First-principles data

Calculations on YRu2Si2 (I4/mmm, no. 139) with DFT-PBE yield a V/N of 16.8 A^3/atom.
With DFT-PBEsol, we obtain for O3-NaScO2 (under biaxial strain of +1% in the (0001) plane) a V/N of 11.8 A^3/atom. When unstrained NaScO2 (R-3m) is measured, the volume is 11.77 Å³/atom (diffraction).
With DFT-r2SCAN, we obtain for Al3NP2 (P3m1, no. 156) (under biaxial strain of -0.8% in the (11-20) plane) a V/N of 16.7 A^3/atom.
Calculations on Na (Fm-3m) with DFT-PBEsol yield a V/N of 36.3 A^3/atom. Experiment gives Na (Im-3m) a volume of 37.71 Å³/atom (5 K, diffraction).
Calculations on rock-salt NbC (Fm-3m, no. 225) with DFT (LDA) yield a V/N of 10.8 A^3/atom. When it is measured, the volume is 11.16 Å³/atom (diffraction).
Calculations on GaAl2BN4 (I-42m, no. 121) with AM05 yield a V/N of 9.4 A^3/atom.
Calculations on GaSb-I with DFT (LDA) yield a V/N of 28.1 A^3/atom.
Calculations on LiGa2Sn (Fm-3m, no. 225) with DFT-PBEsol yield a V/N of 20.0 A^3/atom.
Calculations on zuktamrurite (FeP2) with DFT-r2SCAN yield a V/N of 12.7 A^3/atom.
Calculations on fluorite-type SrCl2 (external pressure of 1.5 GPa) with revPBE+D3 yield a V/N of 28.5 A^3/atom. As measured, SrCl2 (Fm-3m) at ambient pressure has a volume of 28.23 Å³/atom (diffraction).
With DFT-PBEsol, we obtain for NiMo (Pm-3m, no. 221) a V/N of 12.9 A^3/atom.
With DFT (LDA), we obtain for clausthalite (PbSe) (uniaxial strain ε = +3% along [001]) a V/N of 28.1 A^3/atom. In the lab, unstrained PbSe (Fm-3m) shows a volume of 28.45 Å³/atom (120 K, diffraction).
With DFT-r2SCAN, we obtain for HfZrNb2N4 (I-4m2) a V/N of 11.3 A^3/atom.
Calculations on cubic Na2S (under biaxial strain of +3% in the (110) plane) with DFT-PBEsol yield a V/N of 23.8 A^3/atom. Measurements on unstrained Na2S (Fm-3m) find a volume of 23.39 Å³/atom (diffraction).
Calculations on greenockite (CdS) with vdW-DF-cx yield a V/N of 25.1 A^3/atom. Experimentally, it has a volume of 25.12 Å³/atom (diffraction).
With DFT-PBEsol, we obtain for monoclinic ZrO2 (P21/c) (at 6 GPa) a V/N of 11.2 A^3/atom. In the lab, ZrO2 (P21/c) at ambient pressure shows a volume of 11.72 Å³/atom (diffraction).
With MACE-MPA-0 (machine-learned potential), we obtain for KLaS2 (R-3m, no. 166) a V/N of 29.5 A^3/atom. Experiment gives it a volume of 28.79 Å³/atom (300 K, diffraction).
With PET-OMat-S (machine-learned potential), we obtain for TiRu2Ta (P4/mmm, no. 123) a V/N of 15.3 A^3/atom.
With DFT (LDA), we obtain for C15 Laves phase BaRh2 a V/N of 19.1 A^3/atom.
Calculations on Ta3HfC4 (Pm-3m) with DFT-PBE yield a V/N of 11.5 A^3/atom.
Calculations on AlScIn2N4 (R3m, no. 160) with PET-OMat-S+D3(BJ) (machine-learned potential) yield a V/N of 11.2 A^3/atom.
With MACE-MPA-0 (machine-learned potential), we obtain for zinc-blende GaP (under biaxial strain of -1% in the (111) plane) a V/N of 20.6 A^3/atom. As measured, unstrained GaP (F-43m) has a volume of 20.24 Å³/atom (diffraction).
Calculations on Na2HgO2 (I4/mmm, no. 139) (under biaxial strain of -3% in the (001) plane) with PBE+D3(BJ) yield a V/N of 14.6 A^3/atom. Experimentally, unstrained Na2HgO2 (I4/mmm) has a volume of 15.49 Å³/atom (diffraction).
With DFT (LDA), we obtain for ZrMoN2 (P-6m2, no. 187) a V/N of 10.5 A^3/atom.
Calculations on LaPb3Te4 (Pm-3m, no. 221) with DFT-PBEsol yield a V/N of 33.8 A^3/atom.
With PET-MAD-S 1.6 (machine-learned potential), we obtain for Ta2NbN3 (P-6m2, no. 187) a V/N of 10.8 A^3/atom.
Calculations on ZrMoC2 (P-6m2) with DFT (LDA) yield a V/N of 11.0 A^3/atom.
Calculations on orthorhombic SiS2 (Ibam, no. 72) (under biaxial strain of +2.4% in the (100) plane) with PBE+D3(BJ) yield a V/N of 24.4 A^3/atom. Experimentally, unstrained SiS2 (Ibam) has a volume of 24.65 Å³/atom (diffraction).
With PET-MAD-S 1.6 (machine-learned potential), we obtain for TiHfCP (P3m1) a V/N of 13.9 A^3/atom.
Calculations on BaPbW2O8 (I-4) with PET-OMAD-S (machine-learned potential) yield a V/N of 15.7 A^3/atom.
Calculations on Zn4TeSe3 (P-43m, no. 215) with DFT-PBEsol yield a V/N of 23.8 A^3/atom.
Calculations on AuCu3-type ScGa3 with DFT-PBEsol yield a V/N of 16.7 A^3/atom. In the lab, it shows a volume of 17.17 Å³/atom (diffraction).